Task: estimate the r2SCAN meta-GGA result for Ag substituting for Au in Au3In4 (space group I-43d) (1 in 12).
Answer: ΔE_sub 0.60 eV

Task: estimate the BEEF-vdW result for Fe3PtPd2 (space group Pmmm, no. 47).
Answer: magnetization M 1.63 μB/atom

Task: estimate the r2SCAN meta-GGA result for substitutional Sn on the P site (Sn_P) in distrontium diphosphate (space group C2/m, no. 12) (16.7% Sn).
Answer: net spin magnetisation per cell 1 Bohr magnetons and highest spin magnetic moment among all atomic sites 0.792 Bohr magnetons

Task: estimate the DFT (PBEsol) result for a (010)-oriented Zr8CN2 surface (space group C2/m, no. 12) (3.8 Å film).
Answer: electronic density of states near the Fermi level (within about 0.2 eV) 1.320 states/eV per atom

Task: estimate the DFT (PBEsol) result for a (010) film of Au3In2Sn (about 8 Å thick (on the ordered crystal's own axes)).
Answer: a 8.374 Å, cell parameter along the b axis 8.949 Å, average nearest-neighbor distance 2.765 Å and distance between the outermost atomic planes 6.121 Å

Task: estimate the r2SCAN meta-GGA result for a neutral Sc vacancy (V_Sc) in La2ScZrAs4 (space group P2/m, no. 10) (32-atom cell, from the pure elements).
Answer: energy of formation 4.83 eV

In the lab, SrTiO3 (cubic perovskite, Pm-3m) shows an ionisation energy of 7.5 eV ((001) face, photoelectron spectroscopy).
Task: estimate the r2SCAN meta-GGA result for a (100)-oriented strontium titanium trioxide surface (space group P21/m, no. 11) (16.1 Å film).
Answer: ionisation energy 5.78 eV

Task: estimate the DFT-LDA result for Nb4Co3 (space group P6/mmm, no. 191).
Answer: electronic density of states near the Fermi level (within about 0.4 eV) 1.099 states/eV per atom